Ti7O12 (P-6) by DFT-PBE → cell volume per atom 8.8 Å3/atom
K4BeN2 (R-3m) by r2SCAN+rVV10 → ρ 2.21 g/cm3, cohesive energy per atom 2.59 eV atom⁻¹
NaAcRe2O6 (Cmcm) by DFT-r2SCAN → net magnetization 0.00 Bohr magnetons per atom
CoFeF6 (P21/c), transition: Néel by r2SCAN+U fit to orders → mean-field Néel temperature T_N from energy mapping 544 K, paramagnetic Curie temperature θp by total-energy mapping of magnetic orders -562 K, magnon band width W_mag (fit to spin configurations) 77 meV, magnon velocity from energy mapping 21.3 km s⁻¹
Mg3Au (P63/mmc) by DFT-r2SCAN → cell volume per atom 18.9 Å3/atom; vs lab value: volume = 19.72 Å³/atom (diffraction)
CoCuSb2 (P-3m1) by DFT-r2SCAN → cell volume per atom 17.8 Å3/atom
Na2CdO2 (C2/c) by DFT-PBEsol → cell volume per atom 15.0 Å3/atom
CH4O2Se (P-1) by r2SCAN+D4 → cell volume per atom 10.4 Å3/atom
Ba5Sb2O9Cl2 (R-3m) by DFT-r2SCAN → ρ 5.07 g/cm3, signed distance to the hull of all other phases (positive above) 41 meV/atom, cohesive energy per atom 4.96 eV atom⁻¹
TaMoTe2Se2 (P-3m1) by r2SCAN+rVV10 → calculated electronic band gap 0.00 eV
Au4InBi (F-43m) by DFT-r2SCAN → shear modulus 14 GPa, Young's modulus 39 GPa
Mn4RhBi4 (P63/mmc) by DFT-r2SCAN → cell volume per atom 22.5 Å3/atom
Hf2NbRe3 (Ama2) by DFT-r2SCAN → calculated electronic band gap 0.00 eV
K2ZrS3 (P21/m) by rev-vdW-DF2 → cell volume per atom 25.0 Å3/atom
Au3P3H4 (C2/c) by DFT-r2SCAN → cell volume per atom 22.3 Å3/atom
MnSb2Se4 (C2/m) by DFT-r2SCAN → formation enthalpy -0.48 eV atom⁻¹
HgMo6S8 Chevrel phase by DFT-r2SCAN → net magnetization 0.00 Bohr magnetons per atom
Mg2Cu3Si (P63/mmc) by DFT-r2SCAN → formation enthalpy -0.24 eV atom⁻¹
Ta3Sb (Pm-3n) by DFT-PBE → formation enthalpy -0.10 eV atom⁻¹
CsCl2 (I4/mmm) by DFT-r2SCAN → net magnetization 0.00 Bohr magnetons per atom
Mg2RuB2 (Immm) by DFT-r2SCAN → shear modulus 98 GPa, Young's modulus 242 GPa
Cr3Fe3GeAs2 (P-62m) by DFT-PBE → cell volume per atom 13.0 Å3/atom
Li3VO4 (I-42m) by DFT-r2SCAN → q_Bader(O) -1.23 e
AgHgSI (P2/m) by r2SCAN+rVV10 → cell volume per atom 28.1 Å3/atom; vs lab value: AgHgSI (Pmma): volume = 29.06 Å³/atom (diffraction)
CaAl2SiO6 (P-1) by DFT-r2SCAN → cell volume per atom 10.6 Å3/atom
Ag2TiSe3 (Fmm2) by HSE06+D3 → net magnetization 0.00 Bohr magnetons per atom
ScWC2 (I41/amd) by DFT-PBE → ρ 9.53 g/cm3, signed distance to the hull of all other phases (positive above) 32 meV/atom, cohesive energy per atom 7.42 eV atom⁻¹, total density of states (TDOS) at EF 0.24 per eV per atom
Eu2Sc5O9 (C2/m) by DFT-r2SCAN → net magnetization 0.00 Bohr magnetons per atom
LiBe4Al3N6 (P-3m1) by DFT-HSE06 → calculated electronic band gap 5.03 eV
NbSe2Cl2 (C2/m) by DFT-r2SCAN → ρ 4.28 g/cm3, signed distance to the hull of all other phases (positive above) 2 meV/atom, cohesive energy per atom 3.94 eV atom⁻¹
NaH2BS3O12 (C2) by r2SCAN+rVV10 → cell volume per atom 14.3 Å3/atom
CaRh2Ge2 (I4/mmm) by DFT-r2SCAN → formation enthalpy -0.87 eV atom⁻¹